Simulation summary

FeZn2(001) surface (space group Cmcm, No. 63), 6.3 Å film by GGA-PBEsol => surface energy 1.47 J/m2
SrPtGa3 (space group C2/c) by HSE12 => DOS within ~0.4 eV of E_F 0.243 states/eV per atom
NaBa3RuO6 (space group R-3c, No. 167) by PBEsol+DMFT (remark: not the ground state) => maximum long-time d-shell magnetic moment in the paramagnetic phase 2.363 Bohr magnetons, largest instantaneous d-shell magnetic moment 2.678 Bohr magnetons
NbW2MoS8 (space group Imm2, No. 44), substitutional Sb impurity at the W site, 1 in 4 by HISS => DOS within ~0.4 eV of E_F 0.237 states/eV per atom
magnesium orthogermanate (Mg2GeO4) (space group I4_1/amd, No. 141) by mBJ => R(589 nm) 5.794 %, refractive index n (λ = 589 nm) 1.634, absorption index k at 589 nm 0.000, refractive index n (λ = 193 nm) 1.845, absorption index k at 193 nm 0.131; vs observed: Mg2GeO4 (spinel, Fd-3m): refractive index = 1.768 (at 589 nm)
wurtzstannite CZTS, substitutional Br impurity at the S site (site 1 of 3), 1 in 16 by LDA => cell spin magnetic moment 0.926 Bohr magnetons, largest on-site spin moment 0.235 Bohr magnetons
Pt2NiIn4 (space group R-3m, No. 166) by BEEF-vdW => DOS within ~0.2 eV of E_F 0.517 states/eV per atom
SrZn3 (space group R-3m), (11-20) surface, 8.6 Å film by r²SCAN+SOC => vacuum work function 3.47 eV
Sc7TaPt2Pd4Zn2 (space group Cm), middle pair by GGA-PBEsol (remark: doubtful: the cells may differ in a second way, such as a distortion that only some of them made, so their differences needn't come from the stated change) => defect pairing energy (negative when pairing is favourable) -0.309 eV
La2Ni4GeSi3 (space group P-4m2, No. 115), neutral Si vacancy (4-fold site), 30-atom cell by HSE => DOS within ~0.4 eV of E_F 0.496 states/eV per atom
PdGa3Sn (space group P2_1/m, No. 11) by GGA-PBEsol => atomic volume 18.3 Å³ per atom
YFeIrSi2 (space group I-4m2, No. 119) by GGA-PBEsol => bulk modulus 172 GPa
Sr3SeTe2 (space group Immm, No. 71) by SevenNet-l3i5 (machine-learned potential) => wavenumber of the lowest-lying optical phonon at the Brillouin zone centre (negative if imaginary) 55.13 cm⁻¹
ordered Ba0.5Ca0.5Te2(100) surface (space group P4/nbm, No. 125), 13.8 Å film by r²SCAN+D3(BJ)-ATM => CBM depth below vacuum 3.60 eV
MgHgPb2S2Se2 (space group P2/m, No. 10) by GGA-PBEsol (remark: doubtful: the cell and its end members may not have kept one structure) => alloy formation enthalpy from the P2/m parent compounds MgPbSSe and HgPbSSe -16.63 meV per atom
Ba3SiO5 (space group P-43m), neutral O vacancy (4-fold site), 36-atom cell by SOGGA11-X => calculated max. energy gap near E_F 4.549 eV, calculated HOMO-LUMO gap 4.549 eV
La2TiIr4Ge3 (space group C222, No. 21), substitutional Mn impurity at the Ir site (site 1 of 3), 1 in 12 by r²SCAN => ΔE_sub 0.93 eV
zirconium disulfide (ZrS2) (space group R-3m, No. 166), 2D form, 3 layers by rVV10 => ionisation energy 6.57 eV; vs observed: ZrS2 (P-3m1): ionisation energy = 6.9 eV (single crystal, (001) face, photoemission threshold)
ordered YGa0.75Al0.25 (space group Pmm2, No. 25), neutral Xe interstitial defect, 32-atom cell by r²SCAN => DOS within ~0.4 eV of E_F 0.635 states/eV per atom
Hf2Se3 (space group P2_1/m, No. 11) by r²SCAN => lattice parameter along the a axis 6.721 Å, lattice parameter b 3.765 Å, lattice parameter c 9.444 Å, volumetric mass density 8.496 g/cm^3, ⟨d_NN⟩ 2.666 Å, β (conventional cell) 103.7 °
Zr2TiRh3(001) surface (space group Immm, No. 71), 14.6 Å film by HSE => DOS within ~0.2 eV of E_F 0.363 states/eV per atom
Ba5Co5O14 (space group P-3m1, No. 164), substitutional C impurity at the O site (site 1 of 3), 1 in 14 by r²SCAN => cell spin magnetic moment 11 Bohr magnetons, largest on-site spin moment 2.913 Bohr magnetons
Pt3Ag2(110) surface (space group I4/mmm, No. 139), 7.8 Å film by HISS (remark: doubtful: it includes the strain energy of another functional's geometry) => surface energy 1.46 J/m2
Zr2Ni2Sb, (100) film, about 10 Å thick (on the ordered crystal's own axes), with Cu for the outermost Ni by GGA-PBEsol => calculated bandgap energy 0.00 eV